anti-CdCl2-type Y2C: calculated and measured properties

Volume: calculated: DFT-PBEsol 22.28 Å³/atom; BEEF-vdW 22.91 Å³/atom; DFT-PBE 23.04 Å³/atom; DFT (LDA) 21.51 Å³/atom; HISS 23.05 Å³/atom; r²SCAN+D3 22.83 Å³/atom; PET-OMATPES (a learned potential that was trained on r²SCAN), at its own relaxed structure and not DFT's 23.19 Å³/atom; SOGGA 22.18 Å³/atom; SCAN 23.08 Å³/atom; r²SCAN+rVV10 22.95 Å³/atom; MACE-MPA-0 (machine-learned potential) 23.33 Å³/atom; PBE0 23.03 Å³/atom; DFT-r2SCAN 23.16 Å³/atom; DFT-HSE06 23.06 Å³/atom | lab: 22.71 Å³/atom (diffraction)